Computed values

[PBE0@PBE] W2Mo2S3Se5 (P3m1, #156), neutral W antisite on the Mo site (W_Mo) (next to 3 S and 3 Se), cell size N_atoms = 36: calculated widest gap in the density of states around EF = 1.661 eV, calculated electronic gap between occupied and empty levels = 1.661 eV
[PW91] 6H-SiC (P63mc), N substituting for C (site 2 of 3), 16.7% N: calculated widest gap in the density of states around EF = 1.007 eV, calculated electronic gap between occupied and empty levels = 0.000 eV; vs expt.: undoped SiC (6H, P63mc): band gap 3.0 eV (UV-Vis-NIR transmission)
[HSE06@PBE] H4NF-I, neutral H vacancy (V_H) (site 2 of 2), cell size N_atoms = 36 (remark: doubtful): calculated widest gap in the density of states around EF = 4.314 eV
[HSEsol] Pt3SSe5, S-site N (N_S) in a sheet, 1-in-4 replacement: calculated widest gap in the density of states around EF = 1.926 eV, calculated electronic gap between occupied and empty levels = 1.926 eV, M_tot per cell = 1 μ_B, largest local spin magnetic moment μ_spin = 0.600 μ_B
[r2SCAN] orthorhombic perovskite RbNbO3, neutral Rb vacancy (V_Rb), cell size N_atoms = 30: calculated widest gap in the density of states around EF = 2.729 eV, calculated electronic gap between occupied and empty levels = 0.000 eV
[AM05] ordered Ge0.5Si2.5N4 (I-4, #82), neutral Si vacancy (V_Si) (site 2 of 2), cell size N_atoms = 28: calculated widest gap in the density of states around EF = 2.598 eV, calculated electronic gap between occupied and empty levels = 0.000 eV
[HSE06@PBE] Cd5HgS3Te3 (Pm, #6): calculated widest gap in the density of states around EF = 0.795 eV, calculated electronic gap between occupied and empty levels = 0.795 eV
[HSE06@PBE] SiO2 (P21, #4): calculated widest gap in the density of states around EF = 7.398 eV, calculated electronic gap between occupied and empty levels = 7.398 eV; vs expt.: SiO2 (amorphous): band gap 8.9 eV (approximate)
[LDA+U] CrO3 (Ama2), N substituting for O (site 2 of 3), 4.17% N (remark: doubtful): calculated widest gap in the density of states around EF = 1.054 eV; vs expt.: undoped CrO3 (Ama2): optical gap 2.0 eV (crystalline)
[HSE06] Hf2ZrTiO8 (I-4), neutral O vacancy (4-fold site), 24-atom cell: calculated widest gap in the density of states around EF = 3.062 eV, calculated electronic gap between occupied and empty levels = 1.579 eV
[LDA] CuAu-I In0.5Al0.5As, neutral As antisite on the Al site (As_Al), 32-atom simulation cell, +2% equibiaxial strain parallel to (001): calculated widest gap in the density of states around EF = 0.440 eV, calculated electronic gap between occupied and empty levels = 0.440 eV
[PBEsol] LiH (I4/mmm), under -1% of biaxial strain in the (001) plane: calculated widest gap in the density of states around EF = 2.561 eV, calculated electronic gap between occupied and empty levels = 2.561 eV
[HSEsol] GaVC2 (Cm, #8): calculated widest gap in the density of states around EF = 0.764 eV, calculated electronic gap between occupied and empty levels = 0.764 eV
[HSE06] ordered LaCl1.5I1.5 (Amm2, #38), neutral interstitial O atom (O_i), cell size N_atoms = 24: calculated widest gap in the density of states around EF = 2.765 eV, calculated electronic gap between occupied and empty levels = 2.765 eV
[PBE] chalcopyrite MgSnP2, neutral Mg antisite on the Sn site (Mg_Sn), cell size N_atoms = 32: calculated widest gap in the density of states around EF = 1.234 eV, calculated electronic gap between occupied and empty levels = 0.000 eV
[r2SCAN] chalcopyrite AgGaTe2, Ga-site Al (Al_Ga), 1-in-8 replacement: calculated widest gap in the density of states around EF = 0.807 eV, calculated electronic gap between occupied and empty levels = 0.807 eV; vs expt.: undoped AgGaTe2 (chalcopyrite, I-42d): band gap 1.32 eV (300 K)